In experiments on ZnTe (P63mc), the band gap is 2.3 eV (nanostructure, micro-photoluminescence of single nanowires at room temperature). According to HSE06 hybrid DFT, wurtzite zinc telluride has a computed direct gap E_g^dir of 2.26 eV.

According to r2SCAN+rVV10, HfBeBi (No. 63) has a transport spin polarisation P_t (negative for minority spin) of 0.00 %, an rms electron velocity at the Fermi level of 6.65 10⁵ m/s, a smallest principal value of the plasma frequency tensor of 1.76 eV, a resistivity scaling figure of merit ρ_0 × λ of 20.6 10⁻¹⁶ Ω m², a resistivity times electron mean free path along the axis where the product is smallest of 10.4 10⁻¹⁶ Ω m² and a resistivity–mean free path product along the least favorable axis of 82.7 10⁻¹⁶ Ω m².

According to r2SCAN meta-GGA, a (202̄1) slab of MgAl₂Si₂ (No. 164) has a surface energy σ of 0.85 J m-2.

According to phonons at Γ and the response to a field (r2SCAN+rVV10), chalcopyrite BeSnP₂ (temperature: 600, bands: hse06, carriers: holes, doping: 19) has a total (electronic + ionic) dielectric constant passed to AMSET of 11.7 and an effective POP energy of 40 meV.

Experiment gives Ba2ThS6 (P42/nmc) a band gap of 2.46 eV (optical measurement). According to HSE06 hybrid DFT, Ba₂ThS₆ (No. 137) has a computed direct gap E_g^dir of 2.33 eV.

According to an optimally tuned hybrid with spin-orbit coupling, Be₂Si₂As₃P (No. 5) has a computed bandgap energy of 1.67 eV.

According to r2SCAN, from the Fermi surface, Y₃RuGe₂ (No. 62) has an average unscreened plasma frequency of 1.48 eV.

According to r2SCAN meta-GGA, the (210) surface of V3Zn (Pm-3n) has a surface energy σ of 2.27 J m-2.

At the r2SCAN meta-GGA level, the (010) surface of Sr2ScGaO5 (Ima2) shows a valence band maximum below the vacuum level of 5.92 eV.

As measured, GeSb4Te7 (P-3m1) has a density of 6.503 g/cm³ (trigonal, calculated from lattice parameters). At the optB86b-vdW level, trigonal GST147 shows a theoretical density of 6.38 g cm⁻³ and an energy relative to competing phases of 0 meV atom⁻¹.

According to strained cells' stresses (r2SCAN), Ag2MgSnSe4 (P-42m) has a P-wave modulus (AMSET input) of 67 GPa.

At the DFT (PBEsol) level, YPd2Si2 (I4/mmm) shows a B_0 of 145 GPa.

When CdCO3 (R-3c) is measured, the volume is 11.39 Å³/atom (diffraction). At the r2SCAN meta-GGA level, otavite (CdCO3) (R-3c) shows an average volume per atom of 11.5 Å³ per atom.

According to r2SCAN+rVV10, Y₂Ni₁₂P₇ (No. 174) has a second-highest principal plasma energy divided by the highest of 0.43, an α_sol (flat surface) of 46 %, a light transmittance τ_v of a layer of thickness 10 nm under daylight illumination of 33 %, a plasmonic FOM (−Re ε/Im ε) at 633 nm of 0.00, a reflectance (633 nm) of 48 % and an absolute reflectance anisotropy between polarizations at 633 nm of 10 points.

At the HSE06+D3 level, BiRhS (P213) shows a computed bandgap energy of 1.01 eV.

According to an index that was given by hand, Hf₆O₂N (No. 162) (gap: HSE06, wavelength: 248, period: 100, width: 30, height: 150) (remark: with an index that was given by hand) has a wire-grid PER at 248 nm of 29.7 dB, an optical transmission through the wire-grid polarizer (WGP) at 248 nm of 44 %, a thin-film refractive index (n) at λ = 248 nm of 2.16 and a film extinction coefficient at 248 nm of 1.76.

At the AMSET, without screening, in r2SCAN+U with spin-orbit coupling level, ilmenite-type CuVO₃ (No. 148) (temperature: 300, carriers: holes, doping: 19) shows a hole mobility at 300 K (AMSET) of 3 cm²/Vs and a Seebeck coefficient calculated with AMSET at 300 K and a hole concentration of 10¹⁹ cm⁻³ of 549 μV K⁻¹.

As measured, Ta2O5 (phase not stated) has a formation enthalpy of -2100 kJ/mol (298 K). According to r2SCANh, Ta₂O₅ (tantalum(V) oxide) (No. 59) has a formation enthalpy of -3.09 eV/atom.

According to G0W0 with spin-orbit coupling, SiSeS (No. 14) has a computed bandgap energy of 4.45 eV.

At the r2SCAN meta-GGA level, Na₄PbO₄ (sodium orthoplumbate) (No. 2) shows a B_0 of 50 GPa.

At the r2SCAN meta-GGA level, the (100) surface of PtPb2 (Fm-3m) shows a work function Φ of 4.41 eV.

At the Boltzmann equation in r2SCAN level, CuPtF₆ (No. 2) shows a wave-like tunneling fraction of the lattice thermal conductivity at 300 K from the Boltzmann transport equation with r2SCAN of 13.28 % and a r2SCAN BTE mode-averaged phonon linewidth normalized by frequency at 300 K of 3.44 %.

At the r2SCAN+rVV10 level, Na₄SnSe₄ (No. 114) shows a magnetic moment of 0.00 Bohr magnetons per atom.

According to Boltzmann equation in r2SCAN, with S's mass set to 27.9, MgS (F-43m) (temperature: 300, mass of: S, mass: 27.9) has a Tr(κ_ph)/3 at T = 300 K from the phonon Boltzmann equation at the r2SCAN level, with one atomic species assigned a different mass of 43.47 W m⁻¹ K⁻¹, a lattice thermal conductivity along the most conductive direction at 300 K (BTE, r2SCAN, atomic mass of one element changed) of 43.47 W m⁻¹ K⁻¹, a r2SCAN BTE phonon thermal conductivity κ_ph in the direction of poorest heat conduction at 300 K, with one element assigned a different mass of 43.47 W m⁻¹ K⁻¹, a κ_lat anisotropy ratio (max/min) at 300 K from the r2SCAN phonon BTE with mass substitution on a single element of 1.00, a mean phonon thermal conductivity of the isotopically pure crystal at 300 K from the Boltzmann transport equation in r2SCAN, with the mass of one element altered of 46.52 W m⁻¹ K⁻¹ and a mean relative phonon linewidth at 300 K (BTE, r2SCAN, one element's mass changed) of 0.60 %.

According to HSE06 hybrid DFT, In₂SnTe (No. 122) (remark: k-mesh untested) has a lattice thermal conductivity κ_a at 300 K (Boltzmann transport, HSE06 hybrid functional) of 4.13 W m⁻¹ K⁻¹, a bb component of the lattice thermal conductivity tensor at 300 K (BTE with HSE06 force constants) of 4.13 W m⁻¹ K⁻¹, a lattice thermal conductivity along the c axis at 300 K (BTE, HSE06) of 3.76 W m⁻¹ K⁻¹, a direction-averaged LTC in the isotopically pure limit at 300 K (phonon BTE at the HSE06 level) of 4.04 W m⁻¹ K⁻¹ and a maximum directional lattice thermal conductivity κ_lat at T = 300 K (BTE with HSE06 force constants) of 4.13 W m⁻¹ K⁻¹.

At the Boltzmann equation in r2SCAN+U level, FeSbO₄ (ferric antimonate) (No. 65) shows a relative contribution of phonon coherences to the lattice thermal conductivity at 300 K (BTE, r2SCAN+U) of 0.80 % and a mean phonon Γ/ω at 300 K (r2SCAN+U BTE) of 0.98 %.

In the lab, CdAs2 (I4122) shows a band gap of 1.0 eV (approximate value, crystalline). According to HSE06 hybrid DFT, CdAs2 (Pna21) has a computed bandgap energy of 1.66 eV.

According to r2SCAN meta-GGA, a (1 1 0) slab of Co₂RuAl (No. 225) has a work function Φ of 4.82 eV.

According to r2SCAN meta-GGA, Co₃Al₂B₂ (No. 65) has an average volume per atom of 9.7 Å³ per atom.

According to r2SCAN meta-GGA, Zn₂VO₄ (No. 91) has a modulus of rigidity (G) of 61 GPa and an E-modulus of 164 GPa.

At the r2SCAN meta-GGA level, TiNbN2 (P4/mmm) shows a magnetic moment of 0.00 Bohr magnetons per atom.

At the r2SCAN+rVV10 level, Y₄Bi₃Te (No. 139) shows a resistivity scaling figure of merit ρ_0 × λ of 31.7 10⁻¹⁶ Ω m², a resistivity times electron mean free path along the axis where the product is smallest of 30.5 10⁻¹⁶ Ω m², a resistivity–mean free path product along the least favorable axis of 34.6 10⁻¹⁶ Ω m² and a transport spin polarisation P_t (negative for minority spin) of 0.00 %.